Computed values

r2SCAN predicts that MoNbRu$_{2}$ [I4/mmm, No. 139] ([001]–[110] shear strain: +3.6%) has a DOS near E$_{F}$ (about ±0.2 eV) of 1.178 states/eV per atom, a Fermi velocity averaged over the Fermi surface of 4.404 10⁵ m/s, a strain energy per atom of 6.228 meV/atom and a stress in shear of 3.606 GPa.

MACE-MPA-0 (machine-learned potential) predicts that Li$_{8}$HfO$_{6}$ [R$\bar{3}$, No. 148] ((0001)-plane biaxial strain: +0.8%) has a mean atomic volume of 9.2 Å3/atom.

r2SCAN gives NiCo3 [Pm-3m] a compression modulus of 214 GPa.

PBE gives GdCuSb$_{2}$ [P4/nmm, No. 129] ((100)-plane biaxial strain: -1%) a magnetic moment of 1.72 μ_B/atom.

PBEsol gives BaSrRu2O6 [Imm2] (at 20 GPa) a distance from oxygen to the furthest atom in its first coordination sphere of 1.934 Å and a volume change of -8.631 %.

rSCAN predicts that t-HfO$_{2}$ ((001)-plane biaxial strain: +1%) has a mean atomic volume of 11.1 Å3/atom. In the lab, unstrained HfO2 (P21/c) shows a volume of 11.53 Å³/atom (diffraction).

PET-MAD-S 1.6 (machine-learned potential) predicts that YAlO$_{3}$ [R$\bar{3}$c, No. 167] ((0001)-plane biaxial strain: -2%) has a mean atomic volume of 9.8 Å3/atom. Experiment gives unstrained YAlO3 (P63/mmc) a volume of 12.34 Å³/atom (diffraction).

PBE+D3(BJ) gives ZrTiN$_{2}$Br$_{2}$ [Pmm2, No. 25] (remark: doubtful) an ε$_{s}$ of 42.7.